[PBE+D3(BJ)] tetragonal ordered Cd0.5Hg0.5I2 (P-4m2, #115) (remark: without LO-TO splitting): ω_max(Γ) = 160 cm-1
[r2SCAN] trigonal Al2NP (P3m1, #156), (0001) plane strained biaxially by +1% (remark: without LO-TO splitting): ω_max(Γ) = 664 cm-1
[LDA] hexagonal In3P2As (P6_3mc, #186) (remark: without LO-TO splitting): ω_max(Γ) = 332 cm-1
[PBEsol] Ge5SiN8 (R-3m) (remark: without LO-TO splitting): ω_max(Γ) = 849 cm-1
[PET-OMat-S (machine-learned potential)] B2 ZrCo (Pm-3m, #221) (remark: without LO-TO splitting): ω_max(Γ) = 175 cm-1
[PET-OMat-S+D3(BJ) (machine-learned potential)] orthorhombic CsRbAl2BrCl5 (Imm2, #44) (remark: without LO-TO splitting): ω_max(Γ) = 316 cm-1
[PET-OMat-S (machine-learned potential)] Mn3Si (Pm-3m) (remark: without LO-TO splitting): ω_max(Γ) = 359 cm-1
[vdW-DF-cx] cubic LiCdBi (F-43m, #216) (remark: without LO-TO splitting): ω_max(Γ) = 190 cm-1
[r2SCAN] tetragonal VTaC2 (P4/mmm, #123) (remark: without LO-TO splitting): ω_max(Γ) = 684 cm-1
[SevenNet-0 (machine-learned potential)] cubic Zr3InN4 (Pm-3m, #221) (remark: without LO-TO splitting): ω_max(Γ) = 389 cm-1
[EAM (force field)] beta-AlNi, (111) plane strained biaxially by +3% (remark: without LO-TO splitting): ω_max(Γ) = 335 cm-1
[PBE] ScPb2TaO6 (Amm2) (remark: without LO-TO splitting): ω_max(Γ) = 717 cm-1 [measured: ScPb2TaO6 (Fm-3m): highest zone-centre phonon = 830 cm⁻¹ (Raman scattering)]